First-principles data

Within optB86b-vdW, a (110) slab of CaAu₂Cd (thickness ~7 Å, Mg replacing the outermost Ca atoms) (remark: doubtful) is found to have a workfunction of 4.44 eV.

Measurements on Cr (Im-3m) find a work function of 4.5 eV. The (111) surface of Cr [Im-3m] (4.9 Å film) was studied in r2SCAN+rVV10, where its workfunction equals 4.29 eV.